We ran bond-order (force field) on ordered Cd0.2Zn0.8Te (I-4m2, tetragonal) and found that its volume is 28.6 Å³ per atom. When VMoSeTe3 (P3m1) is calculated with rev-vdW-DF2, the net moment is 0.15 μB per atom. When LuAlO3 (R3m, rhombohedral) is calculated with PBE0@PBE, the calculated band gap is 6.18 eV. When ordered In0.75Al0.25N (Pm, monoclinic) (-0.75% equibiaxial strain in (100)) is calculated with r²SCAN, the mean electron mass is 0.11 electron masses. We ran rVV10 on ZnSn5Se6 (Cmm2, orthorhombic) and found that its density of states within about 0.4 eV of the Fermi level is 0.212 states/eV per atom. We ran GFN1-xTB (tight binding) on TiSi3Ge4 (P-43m, cubic) (remark: without LO-TO splitting) and found that its top optical phonon is 304 cm⁻¹. We ran PBEsol on a two-dimensional (2D) nanosheet of As2Se3 (in the As2S3 lattice) and found that its mean distance to the nearest neighbour is 2.396 Å, its height between the outermost atoms is 2.943 Å and its mean distance from the Se site to its 2 nearest neighbours is 2.427 Å. We ran vdW-DF-cx on ordered TiGe0.5Si1.5 (C2, monoclinic) and found that its density of states within about 0.2 eV of the Fermi level is 0.364 states/eV per atom. When VTiN2 (P-3m1, trigonal) is calculated with PBEsol (remark: doubtful), the net moment is 0.07 μB per atom. When ordered W0.5Mo0.5SSe (P-6m2, hexagonal) (-0.5% equibiaxial strain in (0001)) is calculated with r²SCAN+D3(BJ), the volume is 19.0 Å³ per atom. As measured, BN (hexagonal (h-BN), P63/mmc) has a smallest direct gap of 6.4 eV (film, 300 K, photocurrent spectroscopy). We ran PBEsol on wurtzite BN (uniaxial strain ∥ [0001]: -3%) and found that its calculated smallest direct gap is 8.240 eV. When cubic LaNiO3 (at 3 GPa) is calculated with WC (remark: doubtful), the density of states within about 0.2 eV of the Fermi level is 0.253 states/eV per atom. We ran LDA on BiSbSe2Te (R3m, rhombohedral) and found that its shear modulus (Hill average) is 28.45 GPa, its Young's modulus (Hill average) is 71.02 GPa, its elastic constant C11 is 93.17 GPa, its elastic constant C12 is 27.68 GPa and its elastic constant C13 is 31.96 GPa. We ran PBE on MoSeTe (P-6m2) (remark: doubtful: it includes the strain energy of another functional's geometry) and found that its energy of formation is -0.45 eV per atom. We ran PBE+D3(BJ) on BiSb3S6 (R3m, rhombohedral) (remark: doubtful: the gap is so narrow that the bands may be inverted) and found that its hole mass (harmonic mean over directions) is 0.298 m_e. When RhCo (R-3m, rhombohedral) (uniaxial strain ∥ [1-100]: -1%) is calculated with PBEsol, the lattice constant a is 2.587 Å, the lattice constant c is 12.50 Å, the density is 11.05 g/cm³, the mean distance to the nearest neighbour is 2.566 Å, the shortest distance from Co to its first shell of neighbours is 2.566 Å and the longest distance from Co to its first shell of neighbours is 2.613 Å.